According to r²SCAN, a neutral Co-site vacancy (VCo) (next to 4 Co, 4 Ni and 4 Ru) in RuCo₄Ni₂ in I4mm (35-atom cell) has an electronic density of states near the Fermi level (within about 0.4 eV) of 1.015 states/eV per atom, a spin polarization near the Fermi level of -48.60 %, a net magnetic moment of the simulation cell (spin only) of 45.2 Bohr magnetons and a maximum site-projected spin moment of 1.992 Bohr magnetons.
At the WC level, the (112̄0) surface plane of TlBr in P6₃/mmc (11.2 Å film) shows an E_vac − E_CBM of 3.02 eV.
At the rVV10 level, Hf₃TiSe₄Te₄ in P3m1 shows an electronic density of states near the Fermi level (within about 0.4 eV) of 0.374 states/eV per atom.
At the LDA level, the (110) surface of Ag8Ga in I4/mmm (12.1 Å film) shows an electron work function of 4.59 eV.
According to HSE06, ScZrZn2 in Cmcm has an electronic density of states near the Fermi level (within about 0.2 eV) of 0.496 states/eV per atom.
According to HSE06, the (010) surface plane of Ga₃AlAs₂Sb₂ in Cm (8.4 Å film) has a calculated smallest direct gap of 1.618 eV.
At the HSE06 level, a neutral C interstitial in ZrCd3 in Pm-3m (32-atom cell, Cd-rich) (remark: doubtful: it includes the strain energy of another functional's geometry) shows a defect formation energy of 0.28 eV.
According to LDA, a (010) film of Ga2PAs (about 14 Å thick ({11-20} on the underlying hexagonal axes), with Sb for the outermost As) has a VBM depth below vacuum of 4.96 eV.
According to GGA-PBEsol, a (110)-oriented film of RuCo₂Al (about 8 Å thick, with Ti for the outermost Al) has a total magnetic moment per atom of 0.85 μ_B/atom.
At the r²SCAN+D3(BJ) level, a 2D form of ordered PtS₁.₂₅Te₀.₇₅ in Pm (2 layers) (remark: doubtful) shows an electron work function of 4.52 eV.
According to HISS, the (110) surface plane of Ga₂GeBi in I4̄2d (10.6 Å film) has a calculated electronic band gap of 0.00 eV.
According to HSE06, Au₃In in Pmmn has a calculated electronic band gap of 0.00 eV.
At the r²SCAN level, a neutral O-site vacancy (VO) in Fr₄IrO₄ in C2/m (36-atom cell, from the pure elements) (remark: not the ground state) shows a defect formation energy of 3.84 eV.
At the r²SCAN+D3(BJ) level, Si at the Bi position (SiBi) in Bi₂Ge₃O₉ in P6₃/m (1 in 4) (remark: doubtful) shows a c-axis lattice parameter of 9.732 Å.
At the GGA-PBEsol level, Ba₂Pd₃As₃ in Immm shows an electronic density of states near the Fermi level (within about 0.4 eV) of 0.378 states/eV per atom.
Experimentally, undoped K2ZnTe2 (Ibam) has a band gap of 3.0 eV (powder, optical). According to optB88-vdW, neutral Te on the Zn site (TeZn) in K₂ZnTe₂ in C2/c (30-atom cell) has a calculated maximum gap around the Fermi energy of 0.959 eV and a calculated highest occupied to lowest unoccupied eigenvalue gap of 0.959 eV.
According to rVV10, neutral Cu in an interstitial position (Cuᵢ) in CdHg₂S₂Se in C2 (24-atom cell) has a calculated maximum gap around the Fermi energy of 0.561 eV and a calculated highest occupied to lowest unoccupied eigenvalue gap of 0.000 eV.
At the HSE06 level, W substituting for Nb (next to 3 S and 3 Se) in Li2Nb2Se3S in P3m1 (1 in 8) shows a calculated maximum gap around the Fermi energy of 0.684 eV and a calculated highest occupied to lowest unoccupied eigenvalue gap of 0.000 eV.
According to r²SCAN, TlC₄O₂F₂ in P1̄ has a calculated maximum gap around the Fermi energy of 3.246 eV and a calculated highest occupied to lowest unoccupied eigenvalue gap of 3.246 eV.
At the HSE06 level, Mo at the Zr position (MoZr) (8-fold site) in D88 Zr₅Si₃ (1 in 20) shows a substitutional energy of 0.53 eV.
At the MVS level, the (101̄1) surface plane of CaIr₂O₆ in P3̄1m (6.6 Å film) shows a total magnetic moment per atom of 0.44 μ_B/atom.
According to HISS, the (101̄1) surface plane of ordered Ga₀.₄Al₀.₆ in R3̄m (7.5 Å film) has an electron work function of 4.31 eV.
At the SevenNet-l3i5 (machine-learned potential) level, Zn at the Al position (ZnAl) in Cu₂AlBS₄ in I4̄ (1 in 4) shows a substitutional energy of 1.05 eV.
According to r²SCAN-L, neutral Ne in an interstitial position (Neᵢ) in KTlSe₂ in I4/mcm (32-atom cell, from the pure elements) (remark: doubtful: it includes the strain energy of another functional's geometry) has a defect formation energy of 1.18 eV.